Task: estimate the PET-OMat-S (machine-learned potential) result for TaCu2Al in Fm-3m.
Answer: ΔHf -0.02 eV per atom

Q: What does DFT-PBEsol give for NiAs-type MgTe (+3% biaxial strain in the (11-20) plane)?
A: The cell volume per atom is 26.8 Å³ per atom.
In the lab, unstrained MgTe (P63mc) shows a volume of 32.42 Å³/atom (diffraction).

Task: estimate the PET-OMat-S (machine-learned potential) result for TiNbNi2Zn2 in P-3m1 (+2% uniaxial strain along [1-100]).
Answer: strain energy Es 3.227 meV/atom and tension-positive uniaxial stress 3.685 GPa

Task: estimate the DFT (LDA) result for Ga2Ca3Sb4 in #15 (remark: doubtful: it includes the strain energy of another functional's geometry).
Answer: ΔHf -0.65 eV per atom

Q: What does DFT-PBEsol give for PbSnCaTe3 in #44?
A: The S-wave velocity of the polycrystalline material is 1.969 km/s and the θD^el is 204.9 K.

Task: estimate the GFN1-xTB (tight binding) result for zinc-blende SiGe (+2.25% uniaxial strain along [110], other dimensions held).
Answer: computed direct gap Eg,dir 1.724 eV

Task: estimate the r2SCAN+rVV10 result for Zr2InC in R-3m.
Answer: ΔHf -0.86 eV per atom

Task: estimate the PET-OMAD-S (machine-learned potential) result for CuInTe2 in I-42d (-1.5% biaxial strain in the (110) plane, other dimensions held) (remark: without LO-TO splitting).
Answer: highest Γ-point phonon frequency 196 1/cm

Task: estimate the r2SCAN+rVV10 result for Ni2CuLa2 in #71.
Answer: ΔHf -0.24 eV per atom

Task: estimate the DFT-r2SCAN result for CaSr2BaTe4 in #10 (remark: doubtful).
Answer: conduction-band effective mass 0.37 m0

Q: What does DFT-PBEsol give for CdMgNa2As2 in #115?
A: The ΔHf is -0.50 eV per atom.

Q: What does DFT-r2SCAN give for AlGa4N4P in #160?
A: The near-Fermi-level density of states (DOS, window half-width ≈ 0.2 eV) is 0.063 states/eV per atom.

Task: estimate the PET-OMat-S (machine-learned potential) result for AlNb5 in #65.
Answer: isotropic shear modulus μ (Hill approximation) 46.55 GPa, VRH Young's modulus 127.1 GPa, Poisson's ratio (Voigt–Reuss–Hill average) 0.366, aggregate compressional wave velocity VP 5.380 km/s, S-wave velocity of the polycrystalline material 2.476 km/s and θD^el 317.4 K

Q: What does B1WC give for AuCa2P in #225 (on the lattice of Ba2AuP)?
A: The computed direct gap Eg,dir is 0.567 eV.

Task: estimate the N12-SX result for YC8 in #191.
Answer: computed band-gap energy 0.00 eV

Task: estimate the PBEsol+D3 result for SnZnSeO6 in #149.
Answer: cell volume per atom 11.1 Å³ per atom

Task: estimate the PET-OMat-S (machine-learned potential) result for ZnRb2Cl4 in #139.
Answer: cell volume per atom 29.7 Å³ per atom
As measured, ZnRb2Cl4 (Pnma) has a volume of 29.95 Å³/atom (diffraction).

Q: What does PET-OMAD-S (machine-learned potential) give for Zn3Ca2Sr in #123?
A: The ΔHf is -0.21 eV per atom.

Q: What does optB86b-vdW give for Ga6CuCa in #123 (remark: doubtful: it includes the strain energy of another functional's geometry)?
A: The ΔHf is -0.28 eV per atom.

Task: estimate the DFT-r2SCAN result for Ti2RuSi2 in Immm (+1.6% biaxial strain in the (001) plane, other dimensions held).
Answer: computed band-gap energy 0.00 eV

Q: What does DFT-HSE06 give for In3Al3P5Bi in Cm?
A: The ΔHf is -0.38 eV per atom.

Q: What does DFT-r2SCAN give for FeNaS3 in #148 (+2% biaxial strain in the (0001) plane)?
A: The perpendicular strain ε⊥ along the (0001) normal is -1.980 %.

Q: What does DFT-HSE06 give for ScY3As3S in #38?
A: The computed band-gap energy is 0.00 eV.

Q: What does DFT (LDA) give for VTiP in #189?
A: The computed band-gap energy is 0.00 eV.

Task: estimate the DFT-HSE06 result for Hf3ZrN4 in Pmmm.
Answer: near-Fermi-level density of states (DOS, window half-width ≈ 0.2 eV) 0.252 states/eV per atom

Task: estimate the PET-OMat-S (machine-learned potential) result for Cd2BaS3 in #71.
Answer: ΔHf -0.97 eV per atom

Q: What does HSE03 give for Hf2S in #194 (+2.4% uniaxial strain along [11-20])?
A: The frequency of the lowest Γ-point optical mode (negative values denote imaginary frequencies) is 79.76 1/cm.

Q: What does optB86b-vdW give for InAg2Ni in #139?
A: The ΔHf is 0.04 eV per atom.

Task: estimate the HISS result for CuAgBa2 in #160 (-3% biaxial strain in the (11-20) plane).
Answer: computed band-gap energy 0.00 eV

Task: estimate the PBEsol+D3(BJ) result for Zn4PbSe5 in #44.
Answer: conduction-band effective mass 0.68 m0

Q: What does DFT-HSE06 give for PdSr2 in #139 (remark: without LO-TO splitting)?
A: The highest Γ-point phonon frequency is 134 1/cm.

Q: What does DFT-r2SCAN give for Zn2Ca2Ba in #65 (remark: without LO-TO splitting)?
A: The highest Γ-point phonon frequency is 172 1/cm.